Simulation summary

Experimentally, Ti5Si3 (P63/mcm) has a bulk modulus of 140 GPa (single crystal, Hill average of elastic constants measured by resonance). With r2SCAN, we obtain for Ti5Si3 in P63/mcm, hexagonal a bulk modulus of 148 GPa. Experimentally, NaCl (Fm-3m) has a volume of 22.43 Å³/atom (298 K, diffraction). Calculations on rock-salt NaCl with r2SCAN-L yield a volume of 21.6 Å³/atom. Experiment gives MgTiO3 (R-3) a band gap of 3.7 eV (298 K). Calculations on ilmenite MgTiO3 with r2SCAN0 yield a theoretical least direct gap of 6.52 eV. Experiment gives NiGa (Pm-3m) a formation enthalpy of -89.81 kJ/mol (powder, 298 K, direct synthesis calorimetry). Calculations on B2 NiGa in Pm-3m (on the r2SCAN structure) with RPA yield a formation energy of -0.38 eV/atom. Calculations on 1T-VSe2 with vdW-DF-cx (remark: without LO-TO splitting) yield a highest zone-center phonon frequency of 354 cm-1. Calculations on PbHfO3 in Pbam, orthorhombic with optB88-vdW yield an isotropic shear modulus of 77.0 GPa, an isotropic Young's modulus of 194 GPa, an isotropic Poisson's ratio of 0.260, an elastic constant C11 of 213 GPa, an elastic constant C12 of 91.4 GPa and an elastic constant C13 of 61.6 GPa. With LDA, we obtain for CeNiC2 in Amm2 a net magnetic moment of 0.00 μB/atom. When KZnF3 (Pm-3m) is measured, the volume is 13.29 Å³/atom (diffraction). With LDA, we obtain for cubic perovskite KZnF3 a volume of 12.5 Å³/atom. With vdW-DF2, we obtain for EuSe2 in I4/mcm, tetragonal a spin moment of Eu of 6.76 μB. Experiment gives MgSiO3 (R-3) a shear modulus of 132 GPa (akimotoite), a Poisson's ratio of 0.24 (akimotoite), a C11 of 472 GPa (ilmenite structure, 298 K), a C12 of 153 GPa (single crystal, Brillouin spectroscopy at room conditions) and a C13 of 70 GPa (ilmenite, single crystal). Experiment gives MgSiO3 (phase not stated) a Young's modulus of 90 GPa (ceramic). Calculations on MgSiO3 ilmenite with BEEF-vdW yield an isotropic shear modulus of 119 GPa, an isotropic Young's modulus of 296 GPa, an isotropic Poisson's ratio of 0.238, an elastic constant C11 of 421 GPa, an elastic constant C12 of 133 GPa and an elastic constant C13 of 68.8 GPa. When Nd3Ga3Ge2O10S3 (P-62c) is measured, a = 10.016, c = 7.337 Å (hexagonal, single crystal). With optB86b-vdW, we obtain for Nd3Ga3Ge2O10S3 in P-62c a lattice constant a of 10.069 Å and a lattice constant c of 7.354 Å. Calculations on skutterudite RhSb3 with optB88-vdW yield an elastic constant C33 of 172 GPa, an elastic constant C44 of 44.9 GPa and an elastic constant C66 of 44.9 GPa. Experiment gives MoO3 (Pnma) a formation enthalpy of -180 kcal/mol. Calculations on alpha-MoO3 with LAK yield a formation energy of -2.14 eV/atom. Experiment gives YNiSi3 (Cmmm) a Debye temperature of 466 K (orthorhombic Cmmm, single crystal, calorimetric, thermal relaxation calorimetry). Calculations on YNiSi3 in Cmmm with rev-vdW-DF2 yield a longitudinal speed of sound of 7.13 km/s, a transverse speed of sound of 4.30 km/s and a Debye temperature of 557 K. In experiments on LiGaS2 (Pna21), a = 6.519, b = 7.872, c = 6.238 Å (diffraction, on the paper's own axes). Calculations on orthorhombic LiGaS2 with RPBE yield a lattice constant a of 6.681 Å, a lattice constant b of 8.039 Å and a lattice constant c of 6.381 Å. Calculations on olivine-type Mg2GeSe4 with PBEsol yield a formation energy of -0.83 eV/atom.